Calculated properties

At the hybrid DFT (HSE06) level, ordered CaTe₀.₅Se₀.₅ (P6₃/mmc) shows a calculated E_g of 2.35 eV.
At the r2SCAN+U level, Ba1 Co1 O6 Sr1 W1 (F-43m) shows a site magnetic moment (max.) of 2.63 μB, a volume magnetization μ_0M of 0.00 T and an energy advantage of parallel spin alignment over the best alternative arrangement of -9 meV per magnetic atom.
At the DFT-PBE level, the praseodymium boride PrB₂ (P6/mmm) shows a V/N of 13.6 A^3/atom.
According to DFT (r2SCAN), the vanadium iron hydride V₂FeH₆ (Fm-3m) has a magnetic moment per atom of 0.67 μB per atom.
At the r2SCAN+rVV10 level, the calcium cadmium antimonide CaCd₂Sb₂ (P-3m1) shows a volumetric mass density of 5.94 g/cm³, a signed distance to the hull of all other phases (positive above) of -56 meV per atom and a cohesion energy of 2.67 eV per atom.
At the r2SCAN+U level, the terbium iron oxide TbFeO₃ (Pnma) shows a formation energy of -2.89 eV per atom. Measurements on it find a formation enthalpy of -1384 kJ/mol (compiled experimental thermochemistry).
At the DFT (r2SCAN) level, Ba2AlSbO6 (Fm-3m) shows a V/N of 12.7 A^3/atom.
At the r2SCAN+rVV10 level, B1 Be2 F3 H4 (P2₁) shows a V/N of 9.8 A^3/atom.
At the DFT (r2SCAN) level, the magnesium copper beryllium silicide Mg₂Cu₂BeSi (Cmcm) shows a V/N of 13.4 A^3/atom.
According to vdW-DF-cx, the thallium rhodium tin bromide TlRhSnBr₆ (C2) has a magnetic moment per atom of 0.00 μB per atom.
According to DFT-PBE, Y2Zr5O13 (P1) has a calculated E_g of 3.89 eV.
According to r2SCAN+U, the molybdenum oxide Mo₃O₅ (C2/c) has a magnetic moment per atom of 0.00 μB per atom.